First-principles data

[HSE06] Cs6OCl4 in R-3c, -2% biaxial strain in the (0001) plane: calculated band gap = 3.17 eV
[HSE06@PBE] thallium fluoride (TlF) in F4̄3m, No. 216: calculated band gap = 4.26 eV
[GW (G₀W₀@PBEsol)] thallium indium disulfide (TlInS₂) in R3̄m, No. 166: calculated band gap = 1.20 eV [observed: TlInS2 (monoclinic layered, C2/c): band gap = 2.23 eV (300 K, optical measurements)]
[HSE06@PBE] Sr₂HfSnO₆ in C2/m, No. 12: calculated band gap = 5.55 eV
[revPBE] HfZr in P-6m2, +2% biaxial strain in the (0001) plane: calculated band gap = 0.00 eV
[HSE06] yttrium scandate (YScO₃) in R3c, No. 161: calculated band gap = 6.32 eV [observed: YScO3 (amorphous): band gap = 6.0 eV (film)]
[HSE06@PBE] SnZnO₂, two-dimensional crystal: calculated band gap = 2.08 eV
[PBEsol+U] spinel nickel germanate, FM spin arrangement: calculated band gap = 1.88 eV
[PBEsol] beta-K2SO4-type barium orthosilicate, (010) biaxial strain, ε = +0.75%: calculated band gap = 4.85 eV
[r2SCAN] HfTa4C5 in Immm, -0.5% uniaxial strain along [001]: calculated band gap = 0.00 eV
[r2SCAN] InGaAs2 in P3m1 (remark: doubtful: so small a gap may close between the k-points): calculated band gap = 0.04 eV [observed: Ga0.5In0.5As (alloy, F-43m): band gap = 0.72 eV (polycrystal, 300 K, direct, n = 5e16 to 2.5e18 cm-3, photoconductivity)]
[HSE03] titanium orthosilicate (TiSiO₄) in C2, No. 5: calculated band gap = 5.16 eV
[HSE06@PBE] silica (SiO₂) in Ima2, No. 46, at 16 gigapascals: calculated band gap = 7.58 eV [observed: SiO2 (quartz, P3121) at ambient pressure: band gap = 9.0 eV (approximate)]
[r2SCAN+rVV10] WMo3Te8 in Imm2, +1% biaxial strain in the (010) plane: calculated band gap = 0.79 eV
[PBE] Cd2SeS, sheet: calculated band gap = 0.49 eV
[PBEsol] WMo in Cmmm, +1.5% shear strain between [100] and [001]: calculated band gap = 0.00 eV
[RPBE] ZrTi₂N₃ in Immm, No. 71: calculated band gap = 0.00 eV
[PBEsol] Sc₅InN₆ in Cmmm, No. 65: calculated band gap = 0.25 eV
[PBEsol] In₄AlAs₃Sb₂ in Cm, No. 8: calculated band gap = 0.00 eV
[PBE] RbSrInP2 in P-4m2: calculated band gap = 0.39 eV
[PBE] GeSi₂N₄ in Pm, No. 6, at 15 gigapascals: calculated band gap = 4.10 eV
[PBE+D3(BJ)] VPd₂Te₄Se₂ in P3m1, No. 156: calculated band gap = 0.00 eV
[PBEsol] Al₄WC₅ in R3̄m, No. 166: calculated band gap = 0.00 eV
[GW (G₀W₀@PBE)] ZrPtS₄ in P2/m, No. 10, -4.5% strain along [010], no Poisson relaxation: calculated band gap = 1.02 eV